TiNb₂Mo₂N₅ (P3m1)
functional: HSE06
calculated energy gap: 0.00 eV

ZrS₂Br₂ (C2/m), +2% biaxial strain in the (001) plane, other dimensions held
functional: LDA
calculated energy gap: 1.28 eV

hexagonal CdSe, +1.6% biaxial strain in the (11-20) plane
functional: mBJ
calculated energy gap: 1.84 eV
experiment: unstrained CdSe (hexagonal, P63mc): band gap = 1.75 eV (293 K)

Cr₅Mn (Cmmm)
functional: PBEsol+DMFT
calculated energy gap: 0.00 eV

ordered Cd₀.₂₅Zn₀.₇₅Se (Pm)
functional: GW (G0W0 from HSE06)
calculated energy gap: 2.50 eV
experiment: Cd0.25Zn0.75Se (alloy, F-43m): band gap = 2.46 eV (film, 15 K, photoluminescence)

scheelite-type HfSiO4 (I41/a), -1.2% biaxial strain in the (110) plane
functional: OFR2
calculated energy gap: 5.01 eV
experiment: unstrained HfSiO4 (amorphous): band gap = 6.0 eV

HfTiZr₂N (Pmmm)
functional: r2SCAN
calculated energy gap: 0.00 eV

AlVO₄ (C2/m)
functional: M05-2X
calculated energy gap: 7.26 eV

InAl3Se4 (P63mc)
functional: HSE06+D3(BJ)
calculated energy gap: 1.60 eV

KTaP₂ (I4̄2d)
functional: HISS
calculated energy gap: 1.38 eV

Al4PAsSb2 (R3m)
functional: optB88-vdW
calculated energy gap: 0.50 eV

ordered In₀.₅Al₀.₅P (P4̄m2)
functional: r2SCAN
calculated energy gap: 1.91 eV
experiment: In0.5Al0.5P (alloy, F-43m): smallest direct gap = 2.61 eV (film, 6e+17 carriers per cm³, p-type cladding layer in laser structure, photoreflectance)